Simulation summary

Q: What does BLYP give for ZrNiSn half-Heusler?
A: The enthalpy of formation is -0.6 eV atom⁻¹.

Task: estimate the r2SCANh result for wurtzite AlN (space group P63mc) (remark: of the electrons alone, at long wavelengths).
Answer: refractive index 2.02 and birefringence magnitude 0.0443
When it is measured, the refractive index is 2.2 (wurtzite, 300 K).

Task: estimate the vdW-DF2 result for KBaB5O9 (space group P2_1/c, monoclinic).
Answer: enthalpy of formation -2.8 eV atom⁻¹

Q: What does r2SCAN+rVV10 give for LiYbW2O8 (space group P2/c, monoclinic)?
A: The enthalpy of formation is -2.7 eV atom⁻¹.

Q: What does BEEF-vdW give for cubic NiSe2?
A: The longitudinal sound velocity is 4.19 km/s, the transverse sound velocity vt is 2.18 km/s and the Debye characteristic temperature is 277 K.
In experiments on NiSe2 (Pa-3), the Debye temperature is 297 K (calorimetric, near 0 K, from T^3 law).

Task: estimate the DFT-r2SCAN result for L21 Ni2MnSn.
Answer: volume 14 Å^3/atom
In experiments on it, the volume is 13.91 Å³/atom (diffraction).

Task: estimate the DFT-r2SCAN result for cubic CaZrO3 (space group Pm-3m).
Answer: enthalpy of formation -3.4 eV atom⁻¹
Experimentally, CaZrO3 (Pnma) has a formation enthalpy of -1776 kJ/mol (powder, 298.15 K, hydrofluoric acid solution calorimetry).

Task: estimate the B3LYP result for wurtzite CdS (space group P6_3mc, hexagonal).
Answer: C33 90.0 GPa, C44 16.8 GPa and C66 18.7 GPa
Experimentally, it has a C33 of 93.6 GPa, a C44 of 14.3 GPa (hexagonal, single crystal) and a C66 of 16.2 GPa (hexagonal, class 6mm).

Q: What does vdW-DF-cx give for α-Cr?
A: The orientation-averaged shear modulus G is 134 GPa, the tensile modulus (isotropic) is 335 GPa, the isotropic Poisson's ratio is 0.253, the C11 is 491 GPa, the C12 is 93.6 GPa and the C13 is 93.6 GPa.
Measurements on it find a shear modulus of 115 GPa (293 K, isotropic aggregate), a Young's modulus of 289 GPa (293 K), a Poisson's ratio of 0.209 (polycrystal), a C11 of 350 GPa (single crystal, 300 K) and a C12 of 70.2 GPa (bcc, 300 K).

Q: What does BEEF-vdW give for K2EuSiSe5 (space group P2_1/c, monoclinic)?
A: The cell parameter a is 11.910 Å, the unit-cell parameter b is 10.059 Å, the cell length c is 9.086 Å and the β is 91.66 °.

Q: What does LC-ωPBE give for orthorhombic LiGaS2 (at the r2SCAN geometry)?
A: The calculated direct band gap is 9.28 eV.
Experimentally, LiGaS2 (Pna21) has a band gap of 4.15 eV (orthorhombic Pna21, single crystal, optical absorption).

Task: estimate the rev-vdW-DF2 result for Lu5Ge3 (space group P6_3/mcm, hexagonal).
Answer: volume 23 Å^3/atom

Task: estimate the DFT-PBEsol result for PdSe (space group P42/mbc).
Answer: enthalpy of formation -0.3 eV atom⁻¹

Task: estimate the r2SCANh result for CrS (space group C2/c).
Answer: enthalpy of formation -1.0 eV atom⁻¹
When it is measured, the formation enthalpy is -155.6 kJ/mol (monoclinic, 298 K).

Task: estimate the r2SCAN+rVV10 result for 211 MAX phase Ta2AlC.
Answer: bulk elastic modulus 212 GPa
Measurements on it find a bulk modulus of 251 GPa (by compression in a diamond-anvil cell).

Q: What does MS2 give for TlBiS2 (space group R-3m, rhombohedral)?
A: The cell parameter a is 4.098 Å and the cell length c is 22.168 Å.
As measured, it has a = 4.15 Å (rhombohedral, hexagonal axes).